Compound	Symmetry	Case	expt.	Theory	Remark	Result
lithium fluoride	-	-	Poisson's ratio = 0.225, longitudinal speed of sound = 7.323 km/s (isotropic speed), transverse speed of sound = 4.285 km/s (rock salt, 297 K, adiabatic, Hill average from single-crystal constants, resonance), Debye temperature = 740 K (value at 0 K)	SCAN	-	Poisson's ratio (Hill) 0.211; aggregate compressional wave velocity VP 7.804 km s⁻¹; transverse elastic wave velocity in the polycrystal 4.721 km s⁻¹; Debye temperature from elastic constants 782.0 K
Ba₂TiNbO₆ (barium titanium niobium oxide)	#225	-	-	PBE	-	Poisson's ratio (Hill) 0.249; aggregate compressional wave velocity VP 6.853 km s⁻¹; transverse elastic wave velocity in the polycrystal 3.963 km s⁻¹; Debye temperature from elastic constants 549.3 K
MgZnIn₄O₈ (magnesium zinc indium oxide)	#216	-	-	PW91	-	Poisson's ratio (Hill) 0.318; aggregate compressional wave velocity VP 5.926 km s⁻¹; transverse elastic wave velocity in the polycrystal 3.064 km s⁻¹; Debye temperature from elastic constants 429.7 K
indium monoiodide	#221	-	-	LDA	-	Poisson's ratio (Hill) 0.340; aggregate compressional wave velocity VP 2.584 km s⁻¹; transverse elastic wave velocity in the polycrystal 1.272 km s⁻¹; Debye temperature from elastic constants 132.6 K
half-Heusler AuScSn	-	-	-	r2SCAN	-	Poisson's ratio (Hill) 0.284; aggregate compressional wave velocity VP 4.357 km s⁻¹; transverse elastic wave velocity in the polycrystal 2.394 km s⁻¹; Debye temperature from elastic constants 281.4 K
simple cubic elemental antimony	-	external pressure of 1 GPa	Sb (R-3m) at ambient pressure: Poisson's ratio = 0.251	PBE+D3(BJ)	-	Poisson's ratio (Hill) 0.329
cubic potassium hexabromostannate(IV)	#225	-	-	PBEsol	-	Poisson's ratio (Hill) 0.296; aggregate compressional wave velocity VP 2.420 km s⁻¹; transverse elastic wave velocity in the polycrystal 1.303 km s⁻¹; Debye temperature from elastic constants 135.9 K
alpha-elemental tin	#227	-	Debye temperature = 210 K (gray, calorimetric, low-temperature limit); Sn (I41/amd): Poisson's ratio = 0.36, Vickers hardness = 0.0647 GPa (polycrystal, load 0.49 N, 298 K, Vickers microhardness), longitudinal speed of sound = 3.32 km/s (293 K, isotropic solid), transverse speed of sound = 1594 m/s (293 K)	r2SCAN	-	Poisson's ratio (Hill) 0.260; hardness (Vickers, empirical estimate) 3.755 GPa; aggregate compressional wave velocity VP 3.709 km s⁻¹; transverse elastic wave velocity in the polycrystal 2.112 km s⁻¹; Debye temperature from elastic constants 212.9 K
NaCl-type mercury(II) telluride	-	NaCl-type starting structure	HgTe (F-43m): Poisson's ratio = 0.344 (isotropic average of measured elastic constants), longitudinal speed of sound = 2.76 km/s (298 K), Debye temperature = 142.8 K (from elastic constants, limit T to 0 K)	MACE-MPA-0 (machine-learned potential)	-	Poisson's ratio (Hill) 0.360; aggregate compressional wave velocity VP 2.623 km s⁻¹; transverse elastic wave velocity in the polycrystal 1.228 km s⁻¹; Debye temperature from elastic constants 133.2 K
zincblende zinc monoxide	-	-	ZnO (P63mc): longitudinal speed of sound = 6.33 km/s, transverse speed of sound = 2945 m/s (single crystal, thickness shear mode), Debye temperature = 416 K; ZnO (wurtzite, P63mc): Poisson's ratio = 0.356 (single crystal, average computed from measured stiffnesses)	LDA	-	Poisson's ratio (Hill) 0.379; aggregate compressional wave velocity VP 6.036 km s⁻¹; transverse elastic wave velocity in the polycrystal 2.669 km s⁻¹; Debye temperature from elastic constants 400.6 K
titanium orthosilicate	#216	-	-	PBE	-	Poisson's ratio (Hill) 0.392; aggregate compressional wave velocity VP 8.885 km s⁻¹; transverse elastic wave velocity in the polycrystal 3.751 km s⁻¹; Debye temperature from elastic constants 458.9 K
NaCl-type cerium monoxide	-	-	-	r2SCAN	-	Poisson's ratio (Hill) 0.274; aggregate compressional wave velocity VP 5.660 km s⁻¹; transverse elastic wave velocity in the polycrystal 3.160 km s⁻¹; Debye temperature from elastic constants 421.9 K
Hf3VN4	Pm-3m	-	-	PBEsol	doubtful	Poisson's ratio (Hill) 0.261; aggregate compressional wave velocity VP 6.481 km s⁻¹; transverse elastic wave velocity in the polycrystal 3.684 km s⁻¹; Debye temperature from elastic constants 552.3 K
CsCl-type AuLi	#221	-	-	BLYP	-	Poisson's ratio (Hill) 0.373
L12 In₃Y	-	-	-	optB88-vdW	-	Poisson's ratio (Hill) 0.310; aggregate compressional wave velocity VP 3.483 km s⁻¹; transverse elastic wave velocity in the polycrystal 1.827 km s⁻¹; Debye temperature from elastic constants 208.0 K
cubic strontium tin oxide	#221	-	-	PBE	-	Poisson's ratio (Hill) 0.243; aggregate compressional wave velocity VP 6.561 km s⁻¹; transverse elastic wave velocity in the polycrystal 3.822 km s⁻¹; Debye temperature from elastic constants 526.3 K
indium(II) selenide	#58	lattice parameters set to InS values	unstrained InSe (hexagonal): Debye temperature = 190 K	PBEsol	doubtful	Poisson's ratio (Hill) 0.349; transverse elastic wave velocity in the polycrystal 1.737 km s⁻¹; Debye temperature from elastic constants 204.3 K
L12 CdPt₃	-	lattice parameters set to MnPt₃ values	-	PBE	-	Poisson's ratio (Hill) 0.376; aggregate compressional wave velocity VP 4.603 km s⁻¹; transverse elastic wave velocity in the polycrystal 2.050 km s⁻¹; Debye temperature from elastic constants 278.5 K
MgTiO3	Pm-3m	-	MgTiO3 (R-3): Debye temperature = 687 K (from elastic constants, from the density and sound velocities measured by Liebermann); MgTiO3 (ilmenite structure, R-3): longitudinal speed of sound = 8.38 km/s (polycrystal), transverse speed of sound = 4.49 km/s (polycrystal)	PBE+U	-	Poisson's ratio (Hill) 0.293; aggregate compressional wave velocity VP 9.153 km s⁻¹; transverse elastic wave velocity in the polycrystal 4.951 km s⁻¹; Debye temperature from elastic constants 732.6 K
tetrabromostannane	#215	-	-	LDA	-	Poisson's ratio (Hill) 0.278
gallium monophosphide	-	-	Poisson's ratio = 0.31 (single crystal), Knoop hardness = 945 kgf/mm² (sphalerite, 25 g load), longitudinal speed of sound = 6.3 km/s, transverse speed of sound = 3.75 km/s, Debye temperature = 446 K (300 K)	PBE+D3(BJ)	-	Poisson's ratio (Hill) 0.256; hardness (Vickers, empirical estimate) 7.591 GPa; aggregate compressional wave velocity VP 6.150 km s⁻¹; transverse elastic wave velocity in the polycrystal 3.524 km s⁻¹; Debye temperature from elastic constants 424.8 K
cubic perovskite rubidium magnesium trifluoride	-	-	-	r2SCAN	-	Poisson's ratio (Hill) 0.234; aggregate compressional wave velocity VP 5.942 km s⁻¹; transverse elastic wave velocity in the polycrystal 3.499 km s⁻¹; Debye temperature from elastic constants 487.4 K
CsMnSb (cesium manganese antimonide)	#129	-	-	PBEsol	doubtful	Poisson's ratio (Hill) 0.197
cubic perovskite caesium lead triiodide	-	-	-	PBE	-	Poisson's ratio (Hill) 0.306; aggregate compressional wave velocity VP 2.279 km s⁻¹; transverse elastic wave velocity in the polycrystal 1.204 km s⁻¹; Debye temperature from elastic constants 107.0 K
wurtzite GaSb	P63mc	-	GaSb (F-43m): Knoop hardness = 450 kgf/mm² (300 K), transverse speed of sound = 2.52 km/s, Debye temperature = 267 K; GaSb (sphalerite, F-43m): Poisson's ratio = 0.3	PBEsol	-	Poisson's ratio (Hill) 0.252; hardness (Vickers, empirical estimate) 4.172 GPa; transverse elastic wave velocity in the polycrystal 2.226 km s⁻¹; Debye temperature from elastic constants 240.9 K
L12 Fe3Ni	Pm-3m	-	-	PBEsol	doubtful	Poisson's ratio (Hill) 0.244; aggregate compressional wave velocity VP 5.677 km s⁻¹; transverse elastic wave velocity in the polycrystal 3.302 km s⁻¹; Debye temperature from elastic constants 498.0 K
B₃GaP₄	#215	-	-	GFN1-xTB (tight binding)	-	Poisson's ratio (Hill) 0.237; hardness (Vickers, empirical estimate) 11.91 GPa; aggregate compressional wave velocity VP 8.444 km s⁻¹; transverse elastic wave velocity in the polycrystal 4.957 km s⁻¹; Debye temperature from elastic constants 669.1 K
B1 scandium(III) nitride	-	-	Debye temperature = 721 K	LDA	-	Poisson's ratio (Hill) 0.193; aggregate compressional wave velocity VP 10.15 km s⁻¹; transverse elastic wave velocity in the polycrystal 6.258 km s⁻¹; Debye temperature from elastic constants 928.3 K
elemental silicon	-	-	Poisson's ratio = 0.28 (298 K), Knoop hardness = 1150 kgf/mm² (cubic, 298 K), longitudinal speed of sound = 9050 m/s (average value), transverse speed of sound = 5845 m/s (diamond, 298 K), Debye temperature = 645 K (cubic, single crystal)	PBE	-	Poisson's ratio (Hill) 0.215; hardness (Vickers, empirical estimate) 9.463 GPa; aggregate compressional wave velocity VP 8.694 km s⁻¹; transverse elastic wave velocity in the polycrystal 5.241 km s⁻¹; Debye temperature from elastic constants 631.0 K
ZrNbF6	Fm-3m	-	-	PBE	-	Poisson's ratio (Hill) 0.370
Bi2O3	Fd-3m	-	-	LDA	-	Poisson's ratio (Hill) 0.321
zincblende aluminum monophosphide	#216	-	microindentation hardness = 5.5 GPa, Debye temperature = 687 K (300 K)	r2SCAN	-	Poisson's ratio (Hill) 0.260; hardness (Vickers, empirical estimate) 7.870 GPa; aggregate compressional wave velocity VP 8.269 km s⁻¹; transverse elastic wave velocity in the polycrystal 4.711 km s⁻¹; Debye temperature from elastic constants 569.7 K